| Compound | Space group | Case | Theory | Result | observed |
|---|---|---|---|---|---|
| Ni4GeSi3 | Pm | - | SevenNet-0 (machine-learned potential) | shear modulus (Hill average) 35.51 GPa; Young's modulus (Hill average) 99.05 GPa | - |
| MgYGaSnN$_4$ | Pm | same cell size and shape as MgInGaSnN$_4$ | PBEsol | shear modulus (Hill average) 40.82 GPa; Young's modulus (Hill average) 112.5 GPa | - |
| wurtzite InN | P63mc | - | PBEsol | shear modulus (Hill average) 53.92 GPa; Young's modulus (Hill average) 142.8 GPa; elastic constant C11 214.1 GPa; elastic constant C12 106.3 GPa; elastic constant C13 87.96 GPa; elastic constant C33 222.4 GPa | C12 = 104 GPa (298 K); InN (P63mc): C11 = 225 GPa (film, grazing-incidence inelastic x-ray scattering), C13 = 108 GPa (film, grazing-incidence inelastic x-ray scattering), C33 = 265 GPa (film, grazing-incidence inelastic x-ray scattering) |
| Ag$_3$IBr$_2$ | P$\bar{3}$m1 | - | GFN1-xTB (tight binding) | shear modulus (Hill average) 11.47 GPa; Young's modulus (Hill average) 32.18 GPa; elastic constant C11 72.02 GPa; elastic constant C12 47.85 GPa; elastic constant C13 49.78 GPa | - |
| HfWN$_2$ | C2/m | - | PET-OMAD-S (machine-learned potential) | shear modulus (Hill average) 174.8 GPa; Young's modulus (Hill average) 437.5 GPa; Poisson's ratio (Hill average) 0.252; longitudinal speed of sound in a polycrystal 5.933 km/s; transverse speed of sound in a polycrystal 3.417 km/s; elastic Debye temperature 510.6 K | - |
| FeNiP2Br2 | Pm | - | PET-OMat-S (machine-learned potential) | shear modulus (Hill average) 24.18 GPa; Young's modulus (Hill average) 62.09 GPa; Poisson's ratio (Hill average) 0.284; longitudinal speed of sound in a polycrystal 3.944 km/s; transverse speed of sound in a polycrystal 2.167 km/s; elastic Debye temperature 274.0 K | - |
| Al$_4$P$_2$AsSb | Pmm2 | - | GFN1-xTB (tight binding) | shear modulus (Hill average) 28.23 GPa; Young's modulus (Hill average) 74.53 GPa; Poisson's ratio (Hill average) 0.320; Vickers hardness (empirical estimate) 4.262 GPa; longitudinal speed of sound in a polycrystal 5.580 km/s; transverse speed of sound in a polycrystal 2.870 km/s | - |
| ZrTi2PtSi4 | Pm | - | PET-OMat-S (machine-learned potential) | shear modulus (Hill average) 52.28 GPa; Young's modulus (Hill average) 136.9 GPa | - |